BaMgBi₂ (I4/mmm) by hybrid DFT (HSE06) → atomic volume 34 A^3/atom
RhAs (rhodium monoarsenide) (Pnma), [001] axis strained uniaxially by +1.6% by DFT (r2SCAN) → lattice parameter along the a axis 5.652 Å, lattice parameter b 3.593 Å, unit-cell parameter c 6.190 Å, ρ 9.396 g/cm³, mean nearest-neighbor separation 2.425 Å, shortest center-to-vertex distance in the As coordination polyhedron 2.425 Å; vs measured: RhAs (Pnma): a = 5.62, b = 3.58, c = 6 Å (diffraction, on the paper's own axes); unstrained RhAs (cherepanovite, Pnma): density 9.72 g/cm³ (natural mineral with minor Ru, Pt, Ni, calculated from X-ray cell)
BiSbSe₃ (Pm) by DFT (r2SCAN) → atomic volume 31 A^3/atom
HfOI₂ (R3m) by rev-vdW-DF2 → theoretical E_gap 1.1 eV
ordered MgS₀.₂Se₀.₈ (Immm) by DFT (r2SCAN) → bulk elastic modulus 69 GPa
Mg₂PtO₄ (Cmmm) by DFT (r2SCAN) → E_f -2.0 eV per atom
ordered InP₀.₂As₀.₈ (Imm2), (100) plane strained biaxially by +0.75% by DFT (r2SCAN) → lattice parameter along the a axis 4.272 Å, lattice parameter b 21.62 Å, unit-cell parameter c 6.108 Å, ρ 5.327 g/cm³, mean nearest-neighbor separation 2.618 Å, shortest center-to-vertex distance in the P coordination polyhedron 2.578 Å
ScPtCo₂ (P4/mmm), moments alternating up-down-up-down by DFT (r2SCAN) (remark: doubtful: it relaxed to a cell whose proportions differ from the given one's by over 8%) → magnetic moment per atom 0.0 Bohr magnetons per atom
ordered Ta₃Al₀.₅Ga₀.₅ (Amm2) by DFT (PBEsol) → atomic volume 17 A^3/atom
ScTaN₂O (P4mm) by WC → E_f -2.0 eV per atom
VGa₂ (P6₂22) by AM05 (remark: doubtful: it includes the strain energy of another functional's geometry) → E_f -0.1 eV per atom
PdAuIn (Imma), lattice fixed to that of NiAuIn by DFT (r2SCAN) → theoretical E_gap 0.0 eV
Cu₂CdSiSe₂Te₂ (Fmm2), (100) plane strained biaxially by -1.5% by r2SCAN50 → theoretical E_gap 3.5 eV
Ir₂Cu (P2/m) by DFT (PBEsol) → E_f 0.2 eV per atom
SrSbS₄ (P1̄) by DD-PBE0 → theoretical direct band gap 1.454 eV
CdSnSTe (Cm) by hybrid DFT (HSE06) (remark: doubtful: it includes the strain energy of another functional's geometry) → E_f -0.4 eV per atom